Calculated properties

Li2AuP (P6_3/mmc), Zn_Li defect, 1 in 16
functional: DFT-PBE
substitution energy E_sub: 1.85 eV

InGaAlAs3(100) slab (Imm2), 10.3 Å film
functional: MACE-MPA-0 (machine-learned potential)
E_surf: 0.54 J/m^2

PbSnGeTe4 (R3m)
functional: rev-vdW-DF2
E_form: -0.17 eV atom⁻¹

FeAl (iron monoaluminide) (R-3m)
functional: WC
calculated band-gap energy: 0.00 eV
lab value: FeAl (Pm-3m): band gap = 0 eV (metallic, no gap)

TiC (P63/mmc)
functional: SevenNet-0 (machine-learned potential)
V/N: 12.3 Å³ per atom
lab value: TiC (Fm-3m): volume = 10.13 Å³/atom (diffraction)

BaPtSi3 (I4mm), neutral V_Si defect (5-fold site), 25-atom cell, from the pure elements
functional: DFT-PBE
remark: doubtful: it includes the strain energy of another functional's geometry
E_f: 1.14 eV

InS (indium monosulfide) (P6_3/mmc), 2D sheet, 4 layers
functional: DFT (LDA)
E_vac − E_VBM: 6.05 eV

LiCuS2(100) slab (Pnnm), 5.8 Å film
functional: DFT-PBEsol
E_surf: 0.30 J/m^2

ZnSiCS (R3m)
functional: PET-OMat-S (machine-learned potential)
remark: without LO-TO splitting
highest Γ-point phonon frequency: 664 cm⁻¹

Ta2VC3 (I4/mmm), Nb substituting for Ta, 10% Nb
functional: DFT-PBE
remark: doubtful: the cells may differ in a second way, such as a distortion that only some of them made, so their differences needn't come from the stated change
lattice constant a: 3.111 angstrom
unit cell dimension c: 13.22 angstrom
mean dopant-site bond length (CN = 6): 2.217 angstrom
volume change per atom: 0.099 %

ordered W0.5Mo0.5N (P6_3/mmc), neutral V_W defect, 32-atom cell, from the pure elements
functional: DFT (LDA)
remark: doubtful: it includes the strain energy of another functional's geometry
E_f: 1.38 eV

CdZn4S5 (R3m), (11-20) surface, 7.7 Å film
functional: DFT-PBEsol
calculated band-gap energy: 2.35 eV
lab value: CdZn4S5 (alloy, F-43m): band gap = 3.25 eV (film, 190 nm, optical absorption)